Computed values

When InSe (P63/mmc) is measured, the band gap is 1.28 eV. Calculations on beta-indium(II) selenide with HSE06@PBE yield a calculated Eg of 0.99 eV. Calculations on a film, in (001) orientation, of nickel monosilicide (NiSi) (with a thickness of about 8 Å) with rev-vdW-DF2 yield a work function of 4.70 eV. In experiments on FePt (P4/mmm), the volume is 13.80 Å³/atom (diffraction). With PBEsol, we obtain for L10 iron platinum an atomic volume of 13.4 Å³/atom. Calculations on neutral v_Pt (next to 6 Te) in mitrofanovite Pt₃Te₄ (cell size N_atoms = 28) with PBEsol yield a DOS near EF (about ±0.4 eV) of 0.482 states/eV per atom. Calculations on the (0001) surface of Sc2O3 [R-3c] (4.7 Å film) with revPBE yield a conduction band minimum below the vacuum level of 0.87 eV. Calculations on the (11-20) face of hexagonal Ti₂NCl [P-6m2] (film thickness 9.0 Å) with PET-OMAD-S (machine-learned potential) yield a surface energy per unit area of 1.13 J/m2. Calculations on rhombohedral Zr₂Al₄C₅ [R-3m] with PBEsol yield a DOS near EF (about ±0.4 eV) of 0.162 states/eV per atom. In the lab, PdS2 (Pbca) shows a formation enthalpy of -78 kJ/mol (give or take 0.044, at 298 K). With PBEsol, we obtain for pyrite-type palladium disulfide (remark: doubtful: it includes the strain energy of another functional's geometry) a formation energy per atom of -0.30 eV/atom. With PBE+D3(BJ), we obtain for a sheet of gamma-GaSe [R3m] (1 layer) a formation energy per atom of -0.50 eV/atom. Calculations on an ultrathin sheet of beta-tellurium(IV) oxide [Pbca] (1 ML) with PBE+D3(BJ) yield a formation energy per atom of -1.02 eV/atom. Calculations on Nb substituting for Ta in Ta2Si [Ibam] (under -1% of biaxial strain in the (100) plane, 6.25% Nb) with LDA yield a lattice constant a of 6.032 Å, a b of 6.155 Å, a unit-cell parameter c of 4.959 Å, an average of the 15 shortest interatomic distances from the doping site of 2.975 Å and a volume change per atom of 0.025 %. Calculations on an ultrathin sheet of tetradymite-type Bi₂Te₂Se (1 ML) with PBE+D3(BJ) yield an ionization potential (IP) of 5.37 eV. Experiment gives AgPS3 (C2/m) a volume of 21.13 Å³/atom (diffraction). With PBE, we obtain for monoclinic AgPS₃ [C2/m] an atomic volume of 25.2 Å³/atom. Calculations on Ga_Si in trigonal SnGeSi [P-3m1] (1/8 substitution) with r2SCAN (remark: doubtful: it includes the strain energy of another functional's geometry) yield an energy of substitution of -0.21 eV. Calculations on a (111) film of Zr3Al (about 8 Å thick) with PBE+rVV10L yield a DOS near EF (about ±0.2 eV) of 1.808 states/eV per atom. Calculations on Ta3Cr2NbC6 [Pmm2] with PBEsol yield a ρ of 10.88 g/cm^3, an average nearest-neighbor distance of 2.145 Å, a lattice constant a of 3.099 Å, a b of 4.365 Å, a unit-cell parameter c of 9.161 Å and an average bond length from Ta to its 6 closest atoms of 2.190 Å.